DFT results

crystal	symmetry	case	functional	remark	cell volume per atom [Å³ per atom]	experiment
Pb4SeTe3	R-3m	-	GFN1-xTB (tight binding)	-	29	-
15R-zinc sulphide	No. 160	-	Stillinger-Weber (force field)	-	20	volume 19.85 Å³/atom (15-layer polytype, diffraction)
SnGeSi4	P-1	-	DFT (PBEsol)	-	22	-
La₄FeRu₃Si₄	No. 121	-	DFT (PBEsol)	-	20	-
Mo4S4Se3Te	P3m1	+2.25% biaxial strain in the (0001) plane	PET-OMAD-S+D3(BJ) (machine-learned potential)	-	18	-
NiAgAl₂	No. 160	+1.5% biaxial strain parallel to (0001)	DFT (PBEsol)	-	15	-
Ta₃Nb₂VN₆	No. 174	uniaxially strained by -0.5% along [0001]	PET-OMAD-S (machine-learned potential)	-	11	-
Sn₂GeTe₃	No. 164	+2% biaxial strain parallel to (112̄0)	DFT (PBE)	-	32	-
ZrTe₂ (zirconium ditelluride)	No. 164	-	r2SCAN+rVV10	-	31	-
ZrHf₂C₂N	No. 156	-	DFT (PBEsol)	-	12	-
YScIn₂N₄	No. 69	-	PET-OMat-S (machine-learned potential)	-	13	-
In₂SeS	No. 156	P = 4.5 GPa	DFT (LDA)	-	24	-
W₃Mo	No. 166	-	DFT (PBE)	-	16	-
CuZrWO₆	No. 102	-	PET-OMat-S (machine-learned potential)	-	12	-
MnP-type palladium monosilicide	No. 62	+1.6% biaxial strain parallel to (010)	PET-OMAD-S (machine-learned potential)	-	15	unstrained PdSi (Pnma): volume 14.51 Å³/atom (diffraction)
TaNbO₅	No. 6	uniaxially strained by -0.75% along [100]	DFT (PBE)	-	14	-
NaLuTi2O6	Amm2	-	DFT (PBE)	-	12	-
Rb₄MnPd₃F₁₂	No. 65	-	PBE+U	-	16	-
HfSnN₂F₂	No. 115	-	revPBE	-	13	-
Ti₃MoN₂	No. 44	-1% biaxial strain parallel to (100)	MACE-MPA-0 (machine-learned potential)	-	12	-
AuCuSn₈	No. 21	uniaxially strained by -0.5% along [010]	DFT (PBE)	doubtful: the k-mesh, or the interpolation on it, may be too coarse	25	-
Ge₄SSe₃	No. 25	-	rev-vdW-DF2	-	22	-
NiAs-type MgTe	P63/mmc	at 3 GPa	DFT (PBE)	-	25	MgTe (P63mc) at ambient pressure: volume 33.00 Å³/atom (diffraction)
Pb₂ZrTiO₆ (PZT 50/50)	No. 38	-	DFT (PBE)	-	14	-
Ni2Cu5	C2/m	-2% biaxial strain in the (001) plane	DFT (PBE)	-	11	-
PbSbO₃	No. 221	-	DFT (PBEsol)	-	14	-
Heusler CuRh₂Sn	No. 225	-	MACE-MPA-0 (machine-learned potential)	-	15	volume 14.51 Å³/atom (diffraction)
Pb₂BiVO₆	No. 123	P = 6 GPa	DFT (PBEsol)	not the ground state	13	Pb2BiVO6 (Pc) at ambient pressure: volume 16.36 Å³/atom (diffraction)
Al (aluminum)	-	-	DFT (r2SCAN)	-	16	volume 16.60 Å³/atom (diffraction)
ZrSiO₄ (zirconium silicate)	No. 14	-	MACE-MPA-0+D3(BJ) (machine-learned potential)	-	10	ZrSiO4 (I41/amd): volume 10.95 Å³/atom (diffraction)
Pb₃C₂Ge	No. 8	-	DFT (PBEsol)	-	22	-
MoGeSi	No. 107	uniaxially strained by -0.75% along [001]	DFT (PBE)	-	15	-